Measurements on LiI (P63mc) find an optical gap of 6.12 eV (film, exciton spectrum).
Task: estimate the HSE06+D3(BJ) result for LiI [P63mc].
Answer: computed smallest direct gap 5.373 eV

Task: estimate the CHGNet 0.3.0 (machine-learned potential) result for Gd$_{3}$AlC [Pm$\bar{3}$m, No. 221] ((001) biaxial strain, ε$_{∥}$ = +1%, ε$_{⊥}$ = 0).
Answer: energy relative to the unstrained cell 2.608 meV/atom and mean in-plane stress, positive in tension 1.675 GPa

Q: What does rSCAN give for Co$_{3}$NiAl$_{4}$ [R3, No. 146]?
A: The density of states within about 0.2 eV of the Fermi level is 0.722 states/eV per atom.

Q: What does PBE give for NbRu$_{2}$Al [Fm$\bar{3}$m, No. 225]?
A: The lowest optical phonon at the zone centre (negative if imaginary) is 194.4 cm⁻¹.

Q: What does PBEsol+D3(BJ) give for InAlN$_{2}$ [P3m1, No. 156]?
A: The bulk modulus is 163 GPa.

In experiments on unstrained AlB2 (hexagonal AlB2-type, P6/mmm), the highest zone-centre phonon is 980 cm⁻¹ (Raman scattering).
Q: What does PBE give for AlB2 [P6/mmm] (-4.5% biaxial strain in the (0001) plane) (remark: without LO-TO splitting)?
A: The highest zone-center phonon frequency is 1154 cm⁻¹.

Q: What does PBE give for YZnIn [Imma] (+3% uniaxial strain along [010])?
A: The longest distance from In to its first shell of neighbours is 3.411 Å and the mean transverse strain is -0.680 %.

Experiment gives LaOF (P4/nmm) a = 4.091, c = 5.837 Å (tetragonal, powder, phase in 20% SrO/LaF3 catalyst, XRD). Experiment gives LaOF (CaF2 type, Fm-3m) a density of 6 g/cm³ (X-ray density from lattice constants, X-ray diffraction).
Q: What does PBEsol give for tetragonal LaOF?
A: The lattice constant a is 4.037 Å, the lattice constant c is 5.773 Å, the density is 6.138 g/cm³, the mean distance to the nearest neighbour is 2.449 Å, the shortest distance from F to its first shell of neighbours is 2.600 Å and the longest distance from F to its first shell of neighbours is 2.887 Å.

Task: estimate the PET-OMat-S (machine-learned potential) result for Mn2ZnCoGe2 [P-6m2] (remark: without LO-TO splitting).
Answer: highest zone-center phonon frequency 259 cm⁻¹

Q: What does PW91 give for YScAl$_{2}$N$_{4}$ [C2, No. 5]?
A: The formation energy is -1.38 eV per atom.

Q: What does MACE-MPA-0 (machine-learned potential) give for Pb2GeSi5 [Cm] (remark: without LO-TO splitting)?
A: The highest zone-center phonon frequency is 367 cm⁻¹.

Task: estimate the PET-MAD-S 1.6 (machine-learned potential) result for SnBi$_{2}$Se$_{4}$ [Cmme, No. 67].
Answer: formation energy -0.34 eV per atom

Q: What does PBE give for Hf2Ni2Sn [P4/mbm]?
A: The lattice constant a is 7.081 Å, the lattice constant c is 3.388 Å, the density is 11.59 g/cm³, the mean distance to the nearest neighbour is 2.641 Å, the shortest distance from Ni to its first shell of neighbours is 2.519 Å and the longest distance from Ni to its first shell of neighbours is 2.795 Å.

Q: What does PBEsol give for a 2D sheet of Mo$_{2}$SSe$_{3}$ (in-plane uniaxial ε = -1%, ⊥ shortest lattice translation)?
A: The energy relative to the unstrained cell is 1.242 meV/atom and the uniaxial stress, positive in tension is -1.212 N/m.

Q: What does r2SCAN give for Cs$_{2}$Se [Fdd2, No. 43]?
A: The volume is 48.3 Å³ per atom.

In experiments on unstrained SiSe2 (bulk chain structure of edge-sharing tetrahedra, Ibam), the highest zone-centre phonon is 515 cm⁻¹ (Raman).
Task: estimate the LDA result for orthorhombic SiSe$_{2}$ [Ibam, No. 72] (+1.5% (001) biaxial strain) (remark: doubtful: it relaxed to a cell whose proportions differ from the given one's by over 8%; without LO-TO splitting).
Answer: highest zone-center phonon frequency 499 cm⁻¹